Task: estimate the hybrid DFT (HSE06) result for a neutral Cd-on-Te antisite (site 2 of 2) in Cd7Se5Te2 in R3m (42-atom cell).
Answer: calculated maximum bandgap in the neighbourhood of the Fermi energy 0.701 eV and calculated highest occupied to lowest unoccupied eigenvalue gap 0.701 eV

Task: estimate the hybrid DFT (HSE06) result for CdCrF6 in #148 (remark: doubtful).
Answer: calculated maximum bandgap in the neighbourhood of the Fermi energy 3.146 eV

Experiment gives undoped Ga2O3 (α, corundum, R-3c) a band gap of 5.1 eV.
Task: estimate the DD-PBE0 result for a Cd dopant on a Ga site in α-gallium(III) oxide in #167 (1 in 28).
Answer: calculated maximum bandgap in the neighbourhood of the Fermi energy 3.755 eV, calculated highest occupied to lowest unoccupied eigenvalue gap 0.000 eV, total magnetic moment per cell 1 μ_B and largest atomic spin magnetic moment 0.128 μ_B

Task: estimate the hybrid DFT (HSE06) result for ordered GaP0.25As0.5Sb0.25 in #38.
Answer: calculated maximum bandgap in the neighbourhood of the Fermi energy 0.539 eV and calculated highest occupied to lowest unoccupied eigenvalue gap 0.539 eV

Q: What does r2SCAN+rVV10 give for a Hf dopant on a Cd site in cadmium cyanamide (CdCN2) in #166 (1 in 8)?
A: The calculated maximum bandgap in the neighbourhood of the Fermi energy is 2.371 eV and the calculated highest occupied to lowest unoccupied eigenvalue gap is 0.000 eV.

Task: estimate the r2SCAN+rVV10 result for MnPbTeO6 in #149 (remark: not the ground state).
Answer: calculated maximum bandgap in the neighbourhood of the Fermi energy 1.687 eV and calculated highest occupied to lowest unoccupied eigenvalue gap 1.687 eV

Experimentally, Ga0.75Al0.25N (alloy) has an optical gap of 4.2 eV (film, nanostructure, 10 K, approximate absorption edge, waveguide layer in GaN quantum dot heterostructure, photoluminescence excitation).
Q: What does DD-r2SCANH give for ordered Ga0.75Al0.25N in #121?
A: The calculated maximum bandgap in the neighbourhood of the Fermi energy is 4.122 eV and the calculated highest occupied to lowest unoccupied eigenvalue gap is 4.122 eV.

Q: What does DFT-PBEsol give for barium orthotitanate (Ba2TiO4) in #14?
A: The calculated maximum bandgap in the neighbourhood of the Fermi energy is 4.228 eV and the calculated highest occupied to lowest unoccupied eigenvalue gap is 4.228 eV.

Q: What does hybrid DFT (HSE06) give for YSc2In3N6 in #25?
A: The calculated maximum bandgap in the neighbourhood of the Fermi energy is 2.344 eV and the calculated highest occupied to lowest unoccupied eigenvalue gap is 2.344 eV.

Q: What does TPSS give for a neutral O vacancy (site 4 of 4) in TiSi3O8 in Pmmm (36-atom cell)?
A: The calculated maximum bandgap in the neighbourhood of the Fermi energy is 1.685 eV and the calculated highest occupied to lowest unoccupied eigenvalue gap is 0.125 eV.

Task: estimate the DFT-PBEsol result for Te substituting for I in a sheet of AcFI2 (1 in 18).
Answer: calculated maximum bandgap in the neighbourhood of the Fermi energy 2.572 eV

When CuInSnS4 (alloy, Fd-3m) is measured, the band gap is 1.52 eV (UV-vis-NIR spectroscopy).
Q: What does DFT (r2SCAN) give for CuInSnS4 thiospinel in #74?
A: The calculated maximum bandgap in the neighbourhood of the Fermi energy is 0.707 eV and the calculated highest occupied to lowest unoccupied eigenvalue gap is 0.707 eV.

Q: What does DD-r2SCANH give for In2AlP3 in #21?
A: The calculated maximum bandgap in the neighbourhood of the Fermi energy is 2.407 eV and the calculated highest occupied to lowest unoccupied eigenvalue gap is 2.407 eV.

Q: What does TASK give for a neutral Rb vacancy defect in RbMg4Sb3 in #123 (32-atom cell)?
A: The calculated maximum bandgap in the neighbourhood of the Fermi energy is 1.838 eV and the calculated highest occupied to lowest unoccupied eigenvalue gap is 0.000 eV.

Q: What does HISS+SOC give for a neutral S-on-Mo antisite defect in WMo2SnS8 in #187 (48-atom cell) (remark: doubtful: the run may have ended in a false, metastable or unconverged electronic or spin state)?
A: The calculated maximum bandgap in the neighbourhood of the Fermi energy is 0.215 eV and the calculated highest occupied to lowest unoccupied eigenvalue gap is 0.215 eV.

Q: What does DFT (r2SCAN) give for a neutral Li vacancy (site 1 of 2) in Li2CaThTe4 in P2/m (32-atom cell)?
A: The calculated maximum bandgap in the neighbourhood of the Fermi energy is 1.423 eV and the calculated highest occupied to lowest unoccupied eigenvalue gap is 0.000 eV.

Q: What does optB86b-vdW give for a Sb dopant on a Ge site in potassium germyl (KGeH3) in #6 (1 in 6)?
A: The calculated maximum bandgap in the neighbourhood of the Fermi energy is 1.776 eV and the calculated highest occupied to lowest unoccupied eigenvalue gap is 0.234 eV.

Task: estimate the hybrid DFT (HSE06) result for a neutral Zn vacancy defect in Rb2SnZn2Te4 in #2 (27-atom cell).
Answer: calculated maximum bandgap in the neighbourhood of the Fermi energy 1.300 eV and calculated highest occupied to lowest unoccupied eigenvalue gap 0.000 eV

Q: What does hybrid DFT (HSE06) give for a Mg dopant on a Li site in Li2LaAlO4 in #121 (1 in 8)?
A: The calculated maximum bandgap in the neighbourhood of the Fermi energy is 5.830 eV and the calculated highest occupied to lowest unoccupied eigenvalue gap is 0.000 eV.

Task: estimate the hybrid DFT (HSE06) result for the neutral Li interstitial in Ca3STe2 in #164 (24-atom cell).
Answer: calculated maximum bandgap in the neighbourhood of the Fermi energy 2.017 eV and calculated highest occupied to lowest unoccupied eigenvalue gap 0.000 eV

Q: What does hybrid DFT (HSE06) give for Cu2ZnSiSTe3 in Cm?
A: The calculated maximum bandgap in the neighbourhood of the Fermi energy is 1.197 eV and the calculated highest occupied to lowest unoccupied eigenvalue gap is 1.197 eV.

Q: What does HSE06+D3(BJ) give for a neutral native B interstitial in VB2F8 in #12 (33-atom cell)?
A: The calculated maximum bandgap in the neighbourhood of the Fermi energy is 3.013 eV, the calculated highest occupied to lowest unoccupied eigenvalue gap is 3.013 eV, the total magnetic moment per cell is 10 μ_B and the largest atomic spin magnetic moment is 2.532 μ_B.

Task: estimate the hybrid DFT (HSE06) result for a neutral Na vacancy (site 1 of 2) in Na2MnSnSe4 in I-4 (32-atom cell).
Answer: calculated maximum bandgap in the neighbourhood of the Fermi energy 1.873 eV, calculated highest occupied to lowest unoccupied eigenvalue gap 0.000 eV, total magnetic moment per cell 1 μ_B and largest atomic spin magnetic moment 4.535 μ_B

In experiments on Ca2Nb2O7 (phase not stated), the band gap is 4.3 eV (powder).
Task: estimate the DSH result for Ca2Nb2O7 in Fd-3m.
Answer: calculated maximum bandgap in the neighbourhood of the Fermi energy 3.677 eV and calculated highest occupied to lowest unoccupied eigenvalue gap 3.677 eV